We ran LAK on zinc-blende CdO (ε$_{biax}$ = +1.5% in the (001) plane) (remark: doubtful: the differences between the cells may be largely numerical noise or rounding; without LO-TO splitting) and found that its highest zone-center phonon frequency is 348 cm⁻¹. Experiment gives unstrained CdO (rocksalt, Fm-3m) a highest zone-centre phonon of 262 cm⁻¹ (infrared measurements).
We ran r2SCAN on Heusler Co$_{2}$FeGe and found that its mean Fermi velocity is 9.859 10⁵ m/s and its largest spin moment on one atom is 3.099 μB.
We ran PBEsol on beta′-TiNi$_{2}$Al and found that its lowest optical phonon at the zone centre (negative if imaginary) is 117.6 cm⁻¹.
We ran LDA on kochkarite (PbBi4Te7) (P-3m1) and found that its calculated smallest direct gap is 0.276 eV. Experiment gives it a band gap of 0.2 eV.
We ran PET-OMat-S (machine-learned potential) on GaAlN$_{2}$ (P3m1, #156) (ε$_{biax}$ = +1.5% in the (0001) plane) and found that its energy relative to the unstrained cell is 6.490 meV/atom and its mean in-plane stress, positive in tension is 6.022 GPa.
When InGaO$_{3}$ (I4/mcm, #140) is calculated with PBEsol, the formation energy is -1.56 eV per atom.
We ran PBEsol on InAlP2 (P3m1) (-2% biaxial strain in the (11-20) plane) and found that its volume is 22.3 Å³ per atom.
We ran GW (G0W0@PBE) on MoSeTe (R3m, #160) ((0001) biaxial strain, ε$_{∥}$ = +2%, ε$_{⊥}$ = 0) and found that its calculated smallest direct gap is 1.561 eV.
We ran GW (G0W0@PBE) on ZrO2 (P42/nmc) (-2.4% uniaxial strain along [001]) and found that its calculated smallest direct gap is 5.317 eV. Experimentally, ZrO2 (tetragonal, P42/nmc) has a smallest direct gap of 5.87 eV (film, nanostructure, 5 nm layers in Al2O3 nanolaminate, Al2O3 absorption subtracted, optical transmission and reflection).
When CoCuAl (I4mm) is calculated with LDA (remark: doubtful), the density of states within about 0.2 eV of the Fermi level is 0.462 states/eV per atom.
When AlNbO4 (P21) is calculated with PBEsol, the volume is 9.8 Å³ per atom.
When paraelectric LiNbO$_{3}$ is calculated with PBE (remark: doubtful: it includes the strain energy of another functional's geometry), the formation energy is -2.52 eV per atom. As measured, LiNbO3 (rhombohedral, R3c) has a formation enthalpy of -1342 kJ/mol (powder, 298 K, oxide melt solution calorimetry with thermochemical cycle).
When LaLuO3 (P3m1) (-0.8% uniaxial strain along [0001]) is calculated with PBE+D3(BJ), the volume is 14.6 Å³ per atom.
We ran PBEsol on Ga3AlN4 (P3m1) (+0.8% uniaxial strain along [0001]) and found that its hole mass (harmonic mean over directions) is 0.515 m_e, its energy relative to the unstrained cell is 0.730 meV/atom and its uniaxial stress, positive in tension is 2.774 GPa.
We ran rev-vdW-DF2 on TiPtSe$_{4}$ (P$\bar{3}$m1, #164) (ε$_{biax}$ = -1% in the (0001) plane) and found that its density of states within about 0.2 eV of the Fermi level is 0.288 states/eV per atom, its energy relative to the unstrained cell is 1.972 meV/atom and its mean in-plane stress, positive in tension is -1.399 GPa.
When InGaTe2 (R3m) is calculated with revPBE (remark: doubtful: it includes the strain energy of another functional's geometry), the formation energy is -0.34 eV per atom.
We ran GFN1-xTB (tight binding) on B$_{2}$NP (R3m, #160) (ε$_{biax}$ = -1% in the (0001) plane) and found that its volume is 8.8 Å³ per atom.
We ran PBEsol on TaGe (I$\bar{4}$m2, #119) and found that its formation energy is 0.24 eV per atom.
We ran PBEsol on Hf$_{2}$Si$_{2}$SO$_{7}$ (Cm, #8) and found that its mean electron effective mass is 1.54 electron masses.
When PbZrO3 (P4mm) is calculated with SCAN (remark: doubtful: it includes the strain energy of another functional's geometry), the energy relative to the I4/m structure is -55.14 meV/atom.
When InAlSb$_{2}$ (P$\bar{4}$m2, #115) (uniaxial [100] strain of +1%) is calculated with PET-MAD-S 1.6 (machine-learned potential) (remark: without LO-TO splitting), the highest zone-center phonon frequency is 306 cm⁻¹.
We ran PBE on Al3AsSb2 (I-4m2) and found that its mean electron effective mass is 0.13 electron masses.
We ran RPBE on AgP$_{2}$TaSe$_{6}$ (C2, #5) and found that its calculated band gap is 0.00 eV.
When MgAl$_{2}$ZrO$_{6}$ (Pmma, #51) (Pmma-ordered, unlike-pair fraction 33%) is calculated with rigid-ion Morse (force field), the volume is 9.6 Å³ per atom.
We ran PBE on Li$_{2}$TaNbSe$_{6}$ (R3, #146) and found that its volume is 22.9 Å³ per atom.
We ran PBE on FeCoSn$_{2}$ (P6/mmm, #191) (ε$_{biax}$ = +1.2% in the (0001) plane) and found that its volume is 17.9 Å³ per atom.
We ran PBE+D3(BJ) on VPt$_{2}$Se$_{4}$Te$_{2}$ (C2/m, #12) (uniaxial [010] strain of +0.8%) and found that its net magnetic moment is 0.18 μB per atom.
When PbGe11 (P3m1) is calculated with PBE, the density is 5.499 g/cm³, the mean distance to the nearest neighbour is 2.525 Å, the lattice constant a is 4.126 Å, the lattice constant c is 20.61 Å and the mean distance from the Pb site to its 4 nearest neighbours is 2.702 Å.
We ran LDA on Au$_{2}$Ga$_{2}$SSe$_{3}$ (P3m1, #156) and found that its formation energy is -0.17 eV per atom.
We ran MACE-MPA-0 (machine-learned potential) on famatinite (Cu$_{3}$SbS$_{4}$) (ε$_{biax}$ = +0.75% in the (001) plane) and found that its energy relative to the unstrained cell is 0.398 meV/atom and its mean in-plane stress, positive in tension is 0.428 GPa.
When HgZnS$_{2}$ (P3m1, #156) (+1.6% strain along [0001], no Poisson relaxation) is calculated with PBE, the energy relative to the unstrained cell is 1.982 meV/atom and the uniaxial stress, positive in tension is 1.796 GPa.
When Ni$_{2}$CuSn (P3m1, #156) is calculated with MACE-MPA-0 (machine-learned potential), the elastic constant C11 is 234.6 GPa, the elastic constant C12 is 121.7 GPa, the elastic constant C13 is 87.46 GPa, the elastic constant C33 is 263.0 GPa and the elastic constant C44 is 24.51 GPa.